Simulation summary

Mg2NiIr5B2 [P4/mbm] by r2SCAN => atomic volume 12.6 A^3/atom
SrCoZnP [P4/nmm] by r2SCAN+rVV10 => atomic volume 19.7 A^3/atom
RbYGeS4 [P21/m] by r2SCAN+rVV10 => atomic volume 25.8 A^3/atom
Pu2RuAg [P4/mmm] by r2SCAN => atomic volume 22.3 A^3/atom
LaYPd3 [Cmcm] by r2SCAN => atomic volume 22.6 A^3/atom
MnNiPdAu [I-4m2] by r2SCAN => atomic volume 14.4 A^3/atom
Ba2ZnGeO [P21/m] by r2SCAN+rVV10 => atomic volume 25.8 A^3/atom
Mg5Zn3In3 [P1] by r2SCAN => atomic volume 20.7 A^3/atom
C8H5Cl2NO2S4 [P-1] by r2SCAN+rVV10 => atomic volume 13.9 A^3/atom [experiment: volume 14.67 Å³/atom (293 K, diffraction)]
Ga27As25N2 [R3m] by r2SCAN => atomic volume 21.7 A^3/atom
Ti8ZnSb2 [C2/m] by r2SCAN => atomic volume 17.9 A^3/atom
Bi2CuSbSe5 [Cmc21] by r2SCAN+rVV10 => atomic volume 25.9 A^3/atom
Ti3Au2 [I4/mmm] by r2SCAN => atomic volume 17.2 A^3/atom
K2CdZn2S4 [C2/m] by r2SCAN => atomic volume 23.1 A^3/atom
CaAu11Sn [C2/m] by r2SCAN => atomic volume 19.5 A^3/atom
Cs5RbI6 [C2/m] by r2SCAN+rVV10 => atomic volume 55.2 A^3/atom
ZrTa2B4 [Immm] by r2SCAN => atomic volume 10.8 A^3/atom
MgAuAl4Ge2 [R-3m] by r2SCAN => atomic volume 19.2 A^3/atom
Ca2Mg2Zn [C2/c] by r2SCAN => atomic volume 27.4 A^3/atom
SrYS2 [R-3m] by r2SCAN => atomic volume 23.8 A^3/atom
RbV2Br8 [P-1] by r2SCAN+U+rVV10 => atomic volume 35.4 A^3/atom
C7H14ClN10NdO6 [P-1] by r2SCAN+rVV10 => atomic volume 9.6 A^3/atom
GaSn5 [Cmmm] by r2SCAN => atomic volume 25.8 A^3/atom
Bi3AsS6 [Cmc21] by r2SCAN+rVV10 => atomic volume 25.5 A^3/atom
Rb4BiPu3O12 [P-1] by r2SCAN+U => atomic volume 16.7 A^3/atom
Na2InCl5 [Cmcm] by r2SCAN+rVV10 => atomic volume 27.7 A^3/atom
CsBiCr2O8 [P-3] by r2SCAN => atomic volume 18.8 A^3/atom
La6Ge3Se14 [P3] by r2SCAN+rVV10 => atomic volume 26.7 A^3/atom
MgAg9Zn2 [P4/mmm] by r2SCAN => atomic volume 16.8 A^3/atom
BaSrMg2F8 [I-4] by r2SCAN => atomic volume 15.3 A^3/atom
Ti5VNi4 [Pmma] by r2SCAN => atomic volume 13.7 A^3/atom
Ti4Mo3Ga [Pmmm] by r2SCAN => atomic volume 15.7 A^3/atom